r²SCAN gives Nb3O7Cl (No. 62) a calculated electronic band gap of 2.52 eV. Measurements on MnPSe3 (R-3) find a band gap of 2.5 eV. HSE predicts that MnPSe3 (R-3) has a calculated electronic band gap of 2.42 eV.